Calculated properties

NbHfPb2O6 (P4/mmm), +0.75% biaxial strain parallel to (100) by PBE -> volume 14 Å³/atom
ReMgSr2S6 (I4/m) by PBEsol -> volume 21 Å³/atom
zirconium titanate (P-4m2) by PBE -> volume 11 Å³/atom
Co2Sc (Fd-3m) by SevenNet-0 (machine-learned potential) -> volume 14 Å³/atom [measured: volume = 13.63 Å³/atom (diffraction)]
AgInAsCl (I212121), -2% biaxial strain in the (001) plane by PBE -> volume 29 Å³/atom
MgNaSb (P4/nmm), -1.2% biaxial strain parallel to (001) by PBE -> volume 27 Å³/atom [measured: unstrained MgNaSb (P4/nmm): volume = 27.57 Å³/atom (diffraction)]
GeSiO4 (C2), +4.5% biaxial strain in the (001) plane by SevenNet-l3i5 (machine-learned potential) -> volume 18 Å³/atom
Zn2Cd2S3Se (P3m1), +3% biaxial strain parallel to (0001) by Stillinger-Weber (force field) -> volume 24 Å³/atom